Simulation summary

| Crystal | Space group | Case | measured | Theory | Remark | Result |
|---|---|---|---|---|---|---|
| Ba₂ZrTiO₆ | Pmm2, no. 25 | (010) biaxial strain, ε∥ = +1%, ε⊥ = 0 | - | DFT (PBE) | - | E_strained − E_unstrained 2.274 meV per atom; mean biaxial stress (tension positive) 2.854 GPa |
| GeSiN₂O | Cc, no. 9 | pressurized to 6 GPa | - | r2SCAN+rVV10 | - | theoretical energy gap 4.30 eV |
| RhPt₂Ni | P3m1, no. 156 | - | - | PET-OMat-S (machine-learned potential) | - | lowest optical-branch frequency at the BZ center (negative for an imaginary mode) 36.24 cm⁻¹ |
| BaSrZr₂O₆ | Cmcm, no. 63 | - | - | MACE-MPA-0 (machine-learned potential) | - | ΔEf -3.38 eV per atom |
| SnSSe | - | sheet | - | DFT (PBEsol) | - | ionisation energy 5.76 eV |
| WSeTe | - | sheet | - | DFT (PBEsol) | doubtful | ionisation energy 5.33 eV |
| CoAl₂Cu | P6̄m2, no. 187 | - | - | PET-OMat-S (machine-learned potential) | - | lowest optical-branch frequency at the BZ center (negative for an imaginary mode) 93.08 cm⁻¹ |
| Hf₂PtS₅Se | - | two-dimensional structure | - | DFT (PBEsol) | - | theoretical smallest valence-to-conduction band gap at the same k-point 1.119 eV |
| Sr₂Mn₂O₅ | Pbam, no. 55 | - | ordered moment = 3.44 μB (for Mn, 20 K, neutron powder diffraction) | SCAN | not the ground state | maximum spin magnetic moment on a single atom 3.588 μ_B |
| stannite Cu2MnSnS4 | I-42m | +1.5% uniaxial strain along [100] | unstrained Cu2MnSnS4 (I-42m): saturation moment per atom = 0.5875 μB (in a saturating field, 1.4 K, vibrating-sample magnetometry) | DFT-LDA | - | total magnetic moment per atom 0.60 Bohr magnetons per atom |
| CdZnCl₄ | - | two-dimensional structure | - | HSE06 hybrid DFT | - | electron affinity (EA) 3.36 eV |
| LiH | Fm3̄m, no. 225 | -1% equibiaxial strain in (001) | - | GW (G0W0@PBE) | - | theoretical energy gap 4.66 eV |
| NbReS₂Se₂ | R3m, no. 160 | +3% equibiaxial strain in (0001) | - | PBE+D3(BJ) | - | cell length a 3.418 Å; c-axis length 34.80 Å; crystallographic density Dx 7.091 g/cm^3; mean nearest-neighbour distance 2.487 Å; shortest center-to-vertex distance in the S coordination polyhedron 2.414 Å; longest S bond length in the first coordination shell 2.475 Å |
| V₂ZrTi₂N₅ | Cm, no. 8 | - | - | PET-OMat-S (machine-learned potential) | - | lowest optical-branch frequency at the BZ center (negative for an imaginary mode) 76.23 cm⁻¹ |
| Ti₅NiBSi₂ | Amm2, no. 38 | - | - | rSCAN | - | theoretical energy gap 0.00 eV |
| α-SnO | P4/nmm | +2.4% biaxial strain in the (001) plane, other dimensions held | - | r2SCAN+D3(BJ) | - | lowest optical-branch frequency at the BZ center (negative for an imaginary mode) 107.3 cm⁻¹ |